Simulation summary

Ru, (0001) film, about 9 Å thick, with Rh for the outermost Ru by PBE => workfunction 5.1 eV
ScYN2 (P3m1), Ca_Sc (site 2 of 3), 1/9 substitution by PET-OMat-S (machine-learned potential) => ΔE_sub 2.8 eV
InGa4AlN6 (Cm) by RPBE => calculated widest gap in the density of states around E_F 1.635 eV, calculated energy separation between the highest filled and lowest empty states 1.635 eV
PbSnO2 (Pmm2), sheet, 1 layer by r²SCAN+rVV10 (remark: doubtful) => electron affinity 2.4 eV
Li4Sr3PbN4 (I-42m) by PBE => volume 18 Å³ per atom
Si2CGe (Pmm2) by GFN1-xTB (tight binding) => mean density of states in a window of roughly ±0.4 eV centred on E_F 0.155 states/eV per atom
SnO2 (tin dioxide) (P3221) by PBE => volume 18 Å³ per atom; vs experiment: SnO2 (P42/mnm): volume = 11.91 Å³/atom (diffraction)
berndtite (tin disulfide) (P-3m1), ultrathin sheet, 2L by PBE+D3(BJ) => electron affinity 5.2 eV; vs experiment: SnS2 (P-3m1): electron affinity = 4.16 eV (single crystal, 300 K, slight surface contamination, possible band bending, XPS and IPES)
In2AlAs2Sb (P3m1), Mg substituting for In (next to 3 As and 1 Sb), under -1.6% of biaxial strain in the (0001) plane (on the ordered crystal's own axes), 25% Mg by HSE06 (remark: doubtful) => total spin magnetic moment of the cell 0.500 μ_B, maximum site-projected spin moment 0.198 μ_B
NbMoSe4 (Cm), V_Nb^{0}, supercell of 36 atoms by PBE+D3(BJ) => mean density of states in a window of roughly ±0.4 eV centred on E_F 0.531 states/eV per atom
WS2 (tungsten disulfide) (P63/mmc), ultrathin sheet, 4L by PBE+D3(BJ) => conduction-band effective mass 0.55 mₑ
C15 HfZn2, W_Hf, 1/8 substitution by vdW-DF-cx => mean density of states in a window of roughly ±0.4 eV centred on E_F 0.867 states/eV per atom
GaInAsSb (P3m1), (11-20) surface, 4.3 Å film by PBEsol => IP 5.2 eV
ordered Sc0.125Ga0.125Al0.75N (P1) by r2SCAN => direction-averaged hole mass m_h (harmonic mean) 2.006 mₑ
(010) GeSn2N4 surface (P21/m), thickness t = 5.0 Å by RPBE => workfunction 5.4 eV
AgAl (P-6m2), Si substituting for Al, under -0.8% of biaxial strain in the (0001) plane, 5.56% Si by LDA => cell length a 2.874 Å, c-axis lattice parameter 4.372 Å, average distance from the dopant site to its 12 nearest neighbors 2.811 Å, ΔV/V (per-atom volumes) 0.215 %
(100) CaMnZn2 surface (P4/nmm), thickness t = 4.0 Å by PBEsol => workfunction 2.7 eV
(100) CuZnAl4 surface (I422), thickness t = 12.4 Å by PBE => mean density of states in a window of roughly ±0.2 eV centred on E_F 0.405 states/eV per atom
ZrWS2Se2 (P3m1), Cl_S (next to 3 Zr), 25% Cl substitution by LDA => mean density of states in a window of roughly ±0.4 eV centred on E_F 0.321 states/eV per atom
(11-20) ordered Cd0.4Zn0.6Se0.4Te0.6 surface (R3m), thickness t = 6.6 Å by PBE => IP 5.4 eV
(001) MnP-type chromium phosphide surface, thickness t = 5.9 Å by r2SCAN (remark: doubtful) => workfunction 4.9 eV
Pb2Be2MgS5 (C2/m), (100) surface, 19.3 Å film by PBE => electron affinity 4.8 eV
(110) PdNiSi2 surface (Pmm2), thickness t = 11.4 Å by r²SCAN+rVV10 => mean density of states in a window of roughly ±0.2 eV centred on E_F 0.226 states/eV per atom
CdCl2 (cadmium chloride), Se_Cl in a sheet, 1/24 substitution by PBEsol => calculated widest gap in the density of states around E_F 2.870 eV, calculated energy separation between the highest filled and lowest empty states 0.365 eV
Ni3Si (trinickel silicide) (Pm-3m), (111) surface plane, thickness t = 6.0 Å by PBE => mean density of states in a window of roughly ±0.2 eV centred on E_F 1.030 states/eV per atom
ordered Ta0.5Nb0.5N (Pmma), N_i^{0}, relative to the pure elements, supercell of 32 atoms by PBE => formation energy 4.2 eV
GeSb2Te4 (GST124) (R-3m), (10-11) surface plane, thickness t = 11.3 Å by PBEsol => average nearest-neighbor distance 2.849 Å, slab thickness between the outermost nuclei 11.07 Å, minimum interatomic distance 2.696 Å
SbAsF6 (Pm), Si_As, 1/4 substitution by PBE+D3 => total spin magnetic moment of the cell 1 μ_B, maximum site-projected spin moment 0.666 μ_B
MgGeO3 (C2/m), (100) surface, 11.6 Å film by HSE06@PBE => calculated minimum vertical band gap 3.386 eV; vs experiment: bulk MgGeO3 (Pbca): optical gap = 5.68 eV (polycrystal, 295 K, diffuse reflectance)
Sn2S3Te (P3m1) by r²SCAN+rVV10 => mean density of states in a window of roughly ±0.4 eV centred on E_F 0.228 states/eV per atom
YPaO4 (I41/amd), V_Pa^{0}, supercell of 24 atoms by HSEsol => calculated widest gap in the density of states around E_F 3.109 eV, calculated energy separation between the highest filled and lowest empty states 0.000 eV, total spin magnetic moment of the cell 5 μ_B, maximum site-projected spin moment 0.543 μ_B
LiCu3 (I4/mmm), neutral Li vacancy, 32-atom cell by PBEsol (remark: doubtful) => mean density of states in a window of roughly ±0.4 eV centred on E_F 0.316 states/eV per atom